PBE run on delta-TiN, -3.6% uniaxial strain along [110] finished: volume per atom = 9 Å^3/atom; vs experimental value: unstrained TiN (Fm-3m): volume 9.51 Å³/atom (diffraction)
PBE+D3 run on CuAu-ordered GaP₀.₅As₀.₅, +0.75% biaxial strain in the (001) plane finished: volume per atom = 22 Å^3/atom